DFT results

| Formula | Symmetry | expt. | Theory | Remark | Result |
|---|---|---|---|---|---|
| ScAl2GaN4 | R-3m | - | PBEsol | - | CBM effective mass 0.46 m_e |
| Ir | - | electron–phonon coupling constant 0.34 (by McMillan's formula, inverted McMillan formula from Tc and the Debye temperature) | PBEsol | - | electron-phonon interaction constant lambda 0.399; mean free path of electrons at 300 K 9.082 nm |
| AlB2-type TaB2 | P6/mmm, no. 191 | - | PBE | without LO-TO splitting | highest phonon wavenumber at q = 0 (without LO–TO splitting) 793 1/cm |
| AlB2-type ScB2 | - | - | CHGNet 0.3.0 (machine-learned potential) | - | softest optical mode frequency at q = 0 (negative if unstable) 280.2 1/cm |